Calculated properties

When the (110) facet of TiSn2O6 (titanium tin oxide) (P42/mnm) is calculated with DFT-r2SCAN, the surface energy is 1.05 J/m².
We ran r2SCAN+DMFT at 600 K with a fixed double counting, paramagnetic on Fe7Ni5 (P4/mmm) (double counting: fixed, bands: r2scan, kelvin: 600) and found that its paramagnet's gap by DMFT is 0.0 eV, its paramagnet's largest lasting local moment along one axis by DMFT is 2.00 μB and its largest instantaneous local moment along one axis by DMFT is 2.47 μB.
When Cu2Al2Te3S(001) (C2) is calculated with DFT-r2SCAN, the surface energy is 0.43 J/m².
When hexagonal ZnTe (P63mc) is calculated with HSE06+D3, the bulk modulus in HSE06 is 54 GPa, the shear modulus in HSE06 is 24 GPa, the Young's modulus in HSE06 is 63 GPa, the mean sound speed is 2.281 km/s and the shear modulus of the softest plane and direction is 19.7 GPa. When ZnTe (F-43m) is measured, the shear modulus is 23.4 GPa and the Young's modulus is 61.1 GPa. When ZnTe (cubic ZnS type, F-43m) is measured, the bulk modulus is 51 GPa (mean cation polyhedral modulus, equals crystal's by symmetry).